SevenNet-l3i5 (machine-learned potential) predicts that Cr2CN (P4/mmm) (remark: not the ground state) has an elastic constant C44 of 31.35 GPa.
PET-OMat-S (machine-learned potential) gives MnFe2Co (P-6m2) an elastic constant C44 of 110.9 GPa, a Poisson's ratio (Hill average) of 0.235, a longitudinal speed of sound in a polycrystal of 6.337 km/s, a transverse speed of sound in a polycrystal of 3.730 km/s and an elastic Debye temperature of 566.5 K.
DFT (PBEsol) gives CuAu-ordered AgInSe2 (P-4m2) an elastic constant C44 of 20.14 GPa, a Poisson's ratio (Hill average) of 0.379, a longitudinal speed of sound in a polycrystal of 3.566 km/s, a transverse speed of sound in a polycrystal of 1.572 km/s and an elastic Debye temperature of 175.5 K. Measurements on AgInSe2 (I-42d) find a transverse speed of sound of 1.51 km/s (by ultrasonic resonance interference, on a polycrystal). Measurements on AgInSe2 (chalcopyrite, I-42d) find a Debye temperature of 138 K (single crystal). Measurements on AgInSe2 (tetragonal chalcopyrite, I-42d) find a longitudinal speed of sound of 3.296 km/s (ceramic, ultrasonic resonance interference).
PET-OMat-S (machine-learned potential) gives SnSi5C6 (P3m1) an elastic constant C44 of 134.7 GPa.
PET-MAD-S 1.6 (machine-learned potential) predicts that SnTa4C3Ge2 (P3m1) (remark: doubtful: it relaxed to a cell whose proportions differ from the given one's by over 8%) has an elastic constant C44 of 23.35 GPa.
MACE-MPA-0 (machine-learned potential) predicts that NaIn2 (I4/mmm) has an elastic constant C44 of 10.90 GPa, a Poisson's ratio (Hill average) of 0.326, a longitudinal speed of sound in a polycrystal of 2.598 km/s, a transverse speed of sound in a polycrystal of 1.321 km/s and an elastic Debye temperature of 147.0 K.
PET-OMat-S+D3(BJ) (machine-learned potential) predicts that PbZnI4 (P3m1) has an elastic constant C44 of 5.47 GPa and a Poisson's ratio (Hill average) of 0.354.
PET-MAD-S 1.6 (machine-learned potential) gives PbSi2CGe2 (P3m1) an elastic constant C44 of 39.03 GPa.
SevenNet-0 (machine-learned potential) predicts that Sc2AgGeN4 (P-6m2) has an elastic constant C44 of 51.94 GPa.
MACE-MPA-0 (machine-learned potential) gives Co2AgCu2 (R-3m) an elastic constant C44 of 37.19 GPa, a Poisson's ratio (Hill average) of 0.335, a longitudinal speed of sound in a polycrystal of 4.621 km/s, a transverse speed of sound in a polycrystal of 2.300 km/s and an elastic Debye temperature of 327.2 K.
MACE-MPA-0 (machine-learned potential) predicts that TiTa3Co8 (P-4m2) has an elastic constant C44 of 83.61 GPa, a Poisson's ratio (Hill average) of 0.350, a longitudinal speed of sound in a polycrystal of 5.287 km/s, a transverse speed of sound in a polycrystal of 2.542 km/s and an elastic Debye temperature of 365.0 K.
DFT (PBE) gives InGaAlSb3 (P3m1) (remark: doubtful) an elastic constant C44 of 22.23 GPa, a Poisson's ratio (Hill average) of 0.271, a Vickers hardness (empirical estimate) of 3.467 GPa, a longitudinal speed of sound in a polycrystal of 3.861 km/s, a transverse speed of sound in a polycrystal of 2.164 km/s and an elastic Debye temperature of 224.6 K.
MACE-MPA-0 (machine-learned potential) gives YScAl2O6 (P-3m1) an elastic constant C44 of 136.4 GPa, a Poisson's ratio (Hill average) of 0.287, a longitudinal speed of sound in a polycrystal of 8.315 km/s, a transverse speed of sound in a polycrystal of 4.541 km/s and an elastic Debye temperature of 671.7 K.
SevenNet-0 (machine-learned potential) gives Al4P2AsSb (P-42m) an elastic constant C44 of 38.92 GPa, a Poisson's ratio (Hill average) of 0.317, a Vickers hardness (empirical estimate) of 4.715 GPa, a longitudinal speed of sound in a polycrystal of 5.969 km/s, a transverse speed of sound in a polycrystal of 3.091 km/s and an elastic Debye temperature of 360.8 K.
r2SCAN meta-GGA gives B2 RuAl (Pm-3m) an elastic constant C44 of 136.7 GPa, a melting point of 2623 K, a Poisson's ratio (Hill average) of 0.275, a longitudinal speed of sound in a polycrystal of 6.903 km/s, a transverse speed of sound in a polycrystal of 3.845 km/s and an elastic Debye temperature of 538.6 K. Experiment gives it a melting point of 2050 °C and a Poisson's ratio of 0.28 (polycrystal, experimental column of Table 8).
PET-OMat-S (machine-learned potential) predicts that Zn2CdHgS4 (P-42m) has an elastic constant C44 of 33.23 GPa.
PET-OMAD-S (machine-learned potential) predicts that TiTa2Nb2N5 (I4/mmm) has an elastic constant C44 of 99.44 GPa.
PET-MAD-S 1.6+D3(BJ) (machine-learned potential) gives BiScSeTe2 (R3m) an elastic constant C44 of 23.80 GPa.
SevenNet-l3i5 (machine-learned potential) gives CrTiN2 (P4/mmm) an elastic constant C44 of 61.91 GPa, a Poisson's ratio (Hill average) of 0.324, a longitudinal speed of sound in a polycrystal of 7.645 km/s, a transverse speed of sound in a polycrystal of 3.903 km/s and an elastic Debye temperature of 619.6 K.
MACE-MPA-0 (machine-learned potential) gives Ga7N3As3Sb (R3m) an elastic constant C44 of 26.29 GPa.
MACE-MPA-0 (machine-learned potential) gives Zn2SnSiO6 (R3) an elastic constant C44 of 91.25 GPa, a Poisson's ratio (Hill average) of 0.293, a longitudinal speed of sound in a polycrystal of 7.390 km/s, a transverse speed of sound in a polycrystal of 3.995 km/s and an elastic Debye temperature of 612.2 K.
SevenNet-0+D3(BJ) (machine-learned potential) gives Ga6ScInN8 (R-3m) an elastic constant C44 of 85.74 GPa, a Poisson's ratio (Hill average) of 0.319, a longitudinal speed of sound in a polycrystal of 6.706 km/s, a transverse speed of sound in a polycrystal of 3.457 km/s and an elastic Debye temperature of 532.4 K.
r2SCAN+D4 predicts that K (Im-3m) has an elastic constant C44 of 2.70 GPa and a Poisson's ratio (Hill average) of 0.328. As measured, it has a C44 of 1.88 GPa (cubic, single crystal, 295 K) and a Poisson's ratio of 0.35 (bcc, polycrystal, derived from measured elastic moduli).
MACE-MPA-0 (machine-learned potential) gives MgHg3SeTe3 (P4/mmm) an elastic constant C44 of 13.98 GPa.